Hf9In2Ti (P4/mmm)
functional: r2SCAN+SOC
density of states within about 0.4 eV of the Fermi energy: 0.999 states/eV per atom

Ca2MgSr2 (I4/mmm), (110)-oriented surface, 11.7 Å film
functional: r2SCAN meta-GGA
nearest-neighbor distance averaged over all atoms: 3.587 angstrom
z_max − z_min of the slab's atomic positions: 9.074 angstrom
shortest nearest-neighbor distance: 3.464 angstrom

GePd3Sr2 (R-3m)
functional: TPSS
density of states within about 0.4 eV of the Fermi energy: 0.430 states/eV per atom

GaPt2Y, (10-10)-oriented slab, about 11 Å thick (on the ordered crystal's own axes)
functional: DFT (PBEsol)
density of states within about 0.2 eV of the Fermi energy: 0.481 states/eV per atom

CoLaO6Po (P312), (11-20)-oriented surface, 5.2 Å film
functional: optPBE-vdW
maximum site-projected spin moment: 1.152 μ_B

InPd3 (Pmmn), Hg substitutional on In, 1 in 8
functional: r2SCAN+rVV10
density of states within about 0.4 eV of the Fermi energy: 0.483 states/eV per atom

Ba3MnO6Sb2 (P-3m1), (10-10)-oriented surface, 15.0 Å film
functional: DFT (PBEsol)
remark: doubtful
maximum site-projected spin moment: 3.815 μ_B

Hg2STe2Zn (I-4m2), Sb substitutional on S, 1 in 5
functional: DFT-LDA
remark: doubtful: it includes the strain energy of another functional's geometry
substitutional energy: 1.1 eV

IrV3Zr2 (P63/mmc), Hf substitutional on Zr, 25% Hf
functional: DFT-LDA
density of states within about 0.4 eV of the Fermi energy: 1.065 states/eV per atom

titanium monoaluminide (I41/amd), neutral vacant Al site, 36-atom cell
functional: PBEsol+DMFT
maximum long-time d-shell magnetic moment in the paramagnetic phase: 0.220 μ_B
largest unscreened (instantaneous) d-shell local moment: 1.678 μ_B

TaNb3Mo (P-1), V substituting for Ta, 1 in 6
functional: r2SCAN meta-GGA
unit-cell parameter a: 5.425 angstrom
cell length b: 5.433 angstrom
unit-cell parameter c: 6.458 angstrom
average of the 14 shortest interatomic distances from the doping site: 2.989 angstrom
volume change per atom: -0.840 %

TiTcCoSn (F-43m), (110) surface, 8.7 Å film
functional: AM05
remark: doubtful: it includes the strain energy of another functional's geometry
surface formation energy: 2.2 J m-2

CuMoTiZr (F-43m), Mn substitutional on Ti, 1 in 8
functional: DFT (PBEsol)
remark: doubtful
substitutional energy: 1.1 eV

Ba3In2P4 (C2/c), Ga substitutional on In, 1 in 8
functional: DFT (PBEsol)
substitutional energy: -0.2 eV

Ga2PtZr (Pnma), (001)-oriented surface, 4.9 Å film
functional: r2SCAN meta-GGA
E_vac − E_F: 4.5 eV

B3 beryllium monosulfide, Te substitutional on Be, 1 in 27
functional: rev-vdW-DF2
computed largest energy gap near the Fermi level: 0.823 eV
computed gap between the highest occupied and lowest unoccupied levels: 0.823 eV
expt.: undoped BeS (F-43m): band gap = 5.5 eV

Al5Co2IrNi2 (P4mm), (110)-oriented surface, 6.1 Å film
functional: r2SCAN meta-GGA
nearest-neighbor distance averaged over all atoms: 2.454 angstrom
z_max − z_min of the slab's atomic positions: 4.415 angstrom
shortest nearest-neighbor distance: 2.393 angstrom

caesium lead triiodide (Cmcm)
functional: DFT-LDA
ΔH_f: -1.3 eV per atom
expt.: CsPbI3 (Pnma): formation enthalpy = -538.9 kJ/mol (solution calorimetry in DMSO)

Ge6Ni6Ti (P6/mmm), (10-11)-oriented surface, 11.3 Å film
functional: DFT-LDA
computed bandgap: 0.0 eV

PtS3SnTe (P3m1)
functional: rev-vdW-DF2
density of states within about 0.4 eV of the Fermi energy: 0.367 states/eV per atom

Fe4ScTa (F-43m), neutral N interstitial, 24-atom cell, from the pure elements
functional: MACE-MPA-0 (machine-learned potential)
defect formation energy: -0.4 eV

HfS6SnTi (Cm), atomically thin sheet, 3 layers
functional: r2SCAN meta-GGA
computed bandgap: 0.9 eV

Rh2YZn2 (P4/mbm)
functional: HSE12
density of states within about 0.2 eV of the Fermi energy: 0.215 states/eV per atom

Ga2PAs (P-1)
functional: DFT-LDA
density of states within about 0.4 eV of the Fermi energy: 0.389 states/eV per atom

CuGePSe (R3m), (11-20)-oriented surface, 13.4 Å film
functional: HSE06 hybrid DFT
remark: doubtful: it includes the strain energy of another functional's geometry
surface formation energy: 0.5 J m-2

CsKAs2F8 (C2)
functional: revTPSS
remark: doubtful: it includes the strain energy of another functional's geometry
ΔH_f: -2.4 eV per atom

AsC2GaMn4 (P-6m2)
functional: DFT-LDA
remark: doubtful: it includes the strain energy of another functional's geometry
ΔH_f: -0.1 eV per atom

Hf3NbV8 (Cm)
functional: r2SCAN+rVV10+SOC
density of states within about 0.4 eV of the Fermi energy: 1.728 states/eV per atom

NbO, (110) film, about 10 Å thick
functional: r2SCAN+rVV10
E_vac − E_F: 3.2 eV

baddeleyite-type titanium(IV) oxide, Y substitutional on Ti, 1 in 8
functional: DFT (PBEsol)
unit-cell parameter a: 4.886 angstrom
cell length b: 4.925 angstrom
unit-cell parameter c: 5.088 angstrom
average of the 7 shortest interatomic distances from the doping site: 2.213 angstrom
volume change per atom: 5.405 %

AgNCO (R-3), Co substituting for Ag, 1 in 6
functional: DFT (PBEsol)
net spin magnetisation per cell: 2 μ_B
maximum site-projected spin moment: 1.680 μ_B

Ga3In3S8 (Imm2), neutral vacant S site (site 4 of 4), 28-atom cell, from the pure elements
functional: r2SCAN meta-GGA
defect formation energy: 1.8 eV